Calculated properties

Crystal	Space group	System	Functional	Remark	Result	expt.
CuAgHgSiSeTe3	P1, No. 1	-	PET-OMAD-S (machine-learned potential)	-	bulk modulus 49 GPa	-
Pt3Ag2Cu	P-3m1	-	OFR2	-	density of states within about 0.2 eV of the Fermi level 0.406 states/eV per atom	-
SrO2	Cmcm, No. 63	biaxial ε∥ = +1%, (001) plane	HSE06	-	theoretical band gap 4.35 eV	-
LaAg2ZnIn	Cmcm, No. 63	-	HSE06	-	volume 23.2 Å³ per atom	-
Y2Hf2GeSi	P4mm, No. 99	same cell size and shape as Y2Ti2GeSi	HSE06	-	theoretical band gap 0.00 eV	-
Ti2NiAu	P4mm, No. 99	biaxial ε∥ = +2.4%, (100) plane	r2SCAN	without LO-TO splitting	top optical phonon 289 cm⁻¹	-
BaScSn	P4/nmm, No. 129	-	r2SCAN	-	density of states within about 0.2 eV of the Fermi level 1.167 states/eV per atom; Drude plasma energy (mean over directions) 2.365 eV; Drude plasma energy (in the basal plane) 2.317 eV; Drude plasma energy (along c) 2.458 eV; resistivity times mean free path, ρλ (mean over directions) 22.99 10⁻¹⁶ Ω m²; resistivity times mean free path, ρλ (in the basal plane) 22.28 10⁻¹⁶ Ω m²	-
Ni2GaAl	Fm-3m, No. 225	-	r2SCAN	-	density of states within about 0.2 eV of the Fermi level 0.406 states/eV per atom; mean Fermi velocity 7.433 10⁵ m/s; shear modulus (Hill average) 65.06 GPa; Young's modulus (Hill average) 173.9 GPa; elastic constant C11 210.9 GPa; elastic constant C12 160.7 GPa	-
Ga2Al2P3Sb	P3m1	-	r2SCAN	-	lattice constant a 3.970 Å; lattice constant c 13.13 Å; density 3.783 g/cm³; mean distance to the nearest neighbour 2.401 Å	-
Zr4NiPd	I422	-	MACE-MPA-0 (machine-learned potential)	-	energy of formation -0.38 eV per atom	-
SnSi5	C2/m	-	LMBJ	-	mean electron mass 0.30 electron masses	-
MgAuZn	Imma	-	PBEsol	without LO-TO splitting	top optical phonon 274 cm⁻¹	-
MgTiRuIr	F-43m, No. 216	biaxial ε∥ = +1%, (111) plane	r2SCAN	without LO-TO splitting	top optical phonon 350 cm⁻¹	-
Cu4SnGeS6	Cm, No. 8	-	r2SCAN	without LO-TO splitting	top optical phonon 378 cm⁻¹	-
MnSc2S2Se2	P1, No. 1	-	TASK	-	largest spin moment on one atom 4.445 μB	-
In2AlP2As	P3m1, No. 156	-	PBEsol	-	lowest optical phonon at the zone centre (negative if imaginary) 48.32 cm⁻¹	-
Li3PO4	P-3m1	-	HISS+SOC	-	theoretical band gap 8.56 eV	Li3PO4 (Pnma): optical gap = 8.16 eV (single crystal, 293 K, optical absorption edge at K = 100 cm-1)
CdHgTe2	P3m1, No. 156	-	B1WC	-	volume 34.0 Å³ per atom	-
cristobalite-type PNO	I2_12_12_1, No. 24	biaxial ε∥ = -1%, (010) plane	r2SCAN	-	volume 12.1 Å³ per atom	-
Ba2Cu2CoO2S2	I4/mmm, No. 139	external pressure of 6 GPa	PBEsol	without LO-TO splitting	top optical phonon 559 cm⁻¹	-
BaZrAsPO8	Cm, No. 8	biaxial ε∥ = -2.4%, (001) plane	HSE06	-	theoretical smallest direct gap 6.074 eV	-
KNbS3	Amm2, No. 38	-	PBEsol	-	density 3.296 g/cm³; mean distance to the nearest neighbour 2.479 Å; lattice constant a 4.643 Å; lattice constant b 6.905 Å; lattice constant c 7.174 Å; mean distance from the S site to its first shell of neighbours 2.332 Å	-
BaSr2H3O3Br3	R3, No. 146	-	PBEsol	-	bulk modulus 34 GPa	-
RbScC2S2O4	P-1	-	PBEsol	-	mean electron mass 1.03 electron masses	-